Task: estimate the an independent-particle absorption spectrum (r2SCAN, shifted to G0W0's gap) result for ordered Ge0.125Si0.875 in P-43m (remark: 1.92 eV above the gap).
Answer: photon energy at which absorption reaches 1 per μm 3.04 eV

Q: What does r2SCAN meta-GGA give for BaCd4Ge2 in Cmmm?
A: The formation energy is -0.29 eV/atom.

Task: estimate the strained cells' stresses (r2SCAN) result for Bi2La4O9 in P1.
Answer: longitudinal modulus, as AMSET was given it 89 GPa

Task: estimate the r2SCAN+rVV10 result for As3Cd2SbSn2 (20-1) in C2.
Answer: surface energy 0.70 J/m2

Measurements on Ti2SnC (P63/mmc) find a shear modulus of 83.9 GPa and a Young's modulus of 207.4 GPa.
Q: What does r2SCAN meta-GGA give for Ti2SnC MAX phase in P63/mmc?
A: The shear modulus is 100.2 GPa and the Young's modulus is 245 GPa.

Task: estimate the r2SCAN+rVV10 result for Mo2Nb3 in I4/mmm.
Answer: bulk modulus 217 GPa

Task: estimate the r2SCAN+U result for CoCu2O5Si in P21.
Answer: shear modulus 43 GPa and Young's modulus 117 GPa

Q: What does r2SCAN meta-GGA give for CsPt2S3 in R-3m?
A: The lattice thermal conductivity along a at 300 K by the Boltzmann equation in r2SCAN is 3.78 W/(m K), the lattice thermal conductivity along b at 300 K by the Boltzmann equation in r2SCAN is 3.78 W/(m K), the lattice thermal conductivity along c at 300 K by the Boltzmann equation in r2SCAN is 0.51 W/(m K), the free path beyond which half of the heat is carried at 300 K by the Boltzmann equation in r2SCAN is 18.1 nm, the mean lattice thermal conductivity with one isotope of each element at 300 K by the Boltzmann equation in r2SCAN is 2.73 W/(m K) and the share of the heat-carrying phonons' scattering that is by four-phonon collisions at 300 K by the Boltzmann equation in r2SCAN is 12.9 %.

Q: What does r2SCAN meta-GGA give for Ba2O8Ru3 (100) in C2/m?
A: The ionization energy is 1.39 eV.

Q: What does r2SCAN meta-GGA give for GdLa2O3 in P-3m1 (remark: without scattering by electrons or spins; metallic, and in good metals electrons carry most of the heat; the lattice part leaves out scattering by electrons, so may be too high)?
A: The lattice thermal conductivity along a at 300 K by the Boltzmann equation in r2SCAN is 27.36 W/(m K), the lattice thermal conductivity along b at 300 K by the Boltzmann equation in r2SCAN is 27.36 W/(m K), the lattice thermal conductivity along c at 300 K by the Boltzmann equation in r2SCAN is 21.93 W/(m K), the mean lattice thermal conductivity with one isotope of each element at 300 K by the Boltzmann equation in r2SCAN is 27.13 W/(m K) and the lattice thermal conductivity in its best direction at 300 K by the Boltzmann equation in r2SCAN is 27.36 W/(m K).

As measured, Sc2CrC3 (Pbam) has a volume of 11.17 Å³/atom (diffraction).
Q: What does r2SCAN meta-GGA give for Sc2CrC3 in Pbam?
A: The volume is 11.1 Å³/atom.

Task: estimate the r2SCANh result for AlBCu2Se4 in I-4.
Answer: formation energy -0.51 eV/atom

Q: What does r2SCAN meta-GGA give for C4TiV5 in C2/m?
A: The formation energy is -0.60 eV/atom.

Task: estimate the r2SCAN meta-GGA result for In7Mg2 in P-31m.
Answer: spread of the superconducting gap over the Fermi surface in r2SCAN, with any correction for spin-orbit coupling 31 %, London penetration depth without defects in r2SCAN, with any correction for spin-orbit coupling 35 nm, coherence length without defects in r2SCAN, with any correction for spin-orbit coupling 290 nm, product of λ and the phonons' mean square energy in r2SCAN, with any correction for spin-orbit coupling 68 meV² and logarithmic mean energy of the phonons that couple 5.4 meV

Q: What does G0W0@r2SCAN (with r2SCAN's spin-orbit coupling added) give for Cd4ZnTe5 in R3m?
A: The calculated least direct gap by G0W0 with spin-orbit coupling is 1.52 eV and the calculated excess of the least direct gap over the band gap by G0W0 with spin-orbit coupling is 0.00 eV.

Task: estimate the r2SCAN meta-GGA result for Mn6ScSn6 in P6/mmm (remark: the magnetic order is undecided).
Answer: net magnetic moment 0.00 μB/atom

Q: What does r2SCAN+rVV10 give for the (102) surface of LiMg2InTe4 in I-42m?
A: The surface energy is 0.46 J/m2.

Task: estimate the r2SCAN meta-GGA result for CaF6Pa in Fm-3m (remark: the magnetic order is undecided).
Answer: largest atomic moment 0.80 μB, magnetisation 0.07 T and lead of parallel spins over the best other order 0.0 meV per magnetic atom

Q: What does r2SCAN meta-GGA give for the (110) surface of MgHgSe2 in I-42d?
A: The ionization energy is 6.08 eV.

Task: estimate the r2SCAN+rVV10 result for O2S in Aea2.
Answer: bulk modulus 12 GPa

Task: estimate the r2SCAN+rVV10 result for AsNiSe in P213.
Answer: formation energy -0.34 eV/atom

Q: What does r2SCAN meta-GGA give for Al2GaNi5 (010) in Cmmm (spin polarisation off)?
A: The surface energy is 2.14 J/m2.

Q: What does r2SCAN meta-GGA give for Ir2Ge3 in R-3c?
A: The formation energy is -0.24 eV/atom.

Task: estimate the HSE06 hybrid DFT result for O12TeY6 in R-3.
Answer: calculated band gap 4.95 eV

Task: estimate the r2SCAN meta-GGA result for NTiV in P31m.
Answer: formation energy -1.26 eV/atom

Task: estimate the r2SCAN with the coupling to phonons result for Al3Ir in P63/mmc.
Answer: Sommerfeld coefficient γ in r2SCAN 3.48 mJ/(mol K²)

Task: estimate the r2SCAN with independent particles and HSE06's gap, at long wavelengths result for CsH3Mg in R-3m.
Answer: long-wave birefringence by independent particles 0.003 and long-wave refractive index by independent particles 1.81

Task: estimate the an optimally tuned hybrid (PBE-based, with a spin-orbit correction) result for Ga2Te3 in Cc.
Answer: calculated excess of the least direct gap over the band gap, by the optimally tuned hybrid 0.21 eV

Task: estimate the r2SCAN+rVV10 result for CNb3Si in Cmcm.
Answer: net magnetic moment 0.00 μB/atom

Q: What does BSE on r2SCAN give for B2NbO6Rb in Pmn21?
A: The linear dichroism of the O K edge is 1.42 Mb and the depth of the O K edge's first peak under the conduction band by the Bethe-Salpeter equation is 1.8 eV.

Task: estimate the a fit to the RPA's screening (on r2SCAN's bands) result for zinc-blende CdSe in F-43m.
Answer: inverse range of the screening 1.18 Å⁻¹

Task: estimate the isotropic Eliashberg theory in r2SCAN result for CHf6N5 in C2/m.
Answer: superconducting temperature by isotropic Eliashberg theory 3.8 K